- Sr2NbTiO6 [P4/mmm], +2% uniaxial strain along [001], other dimensions held: r2SCAN+SOC computed band gap 0.00 eV
- InGaN2 [P-4m2, No. 115]: GW (G0W0 from PBE) computed band gap 0.90 eV [experimental value: In0.5Ga0.5N (alloy, wurtzite, P63mc): band gap 1.75 eV (film, 295 K, optical absorption)]
- ZrSiC2 [P6_3mc, No. 186]: r2SCAN computed band gap 1.05 eV
- Ni2In2SnSb [P-4m2], on the lattice of Au2In2SnSb: RPBE computed band gap 0.00 eV